First-principles data

Formula	Symmetry	System	Method	Result	measured
nickel(II) tungstate	P2/c	-	DFT-PBE	largest on-site spin moment 1.555 μB	ordered moment 2.25 μB (single crystal, for Ni, single-crystal neutron diffraction)
GeSi2N4	Cc	neutral Li interstitial, 28-atom cell	PBE+D3(BJ)	calculated widest band gap in the vicinity of the Fermi level 3.112 eV; calculated energy of the lowest unoccupied state relative to the highest occupied state 0.000 eV	-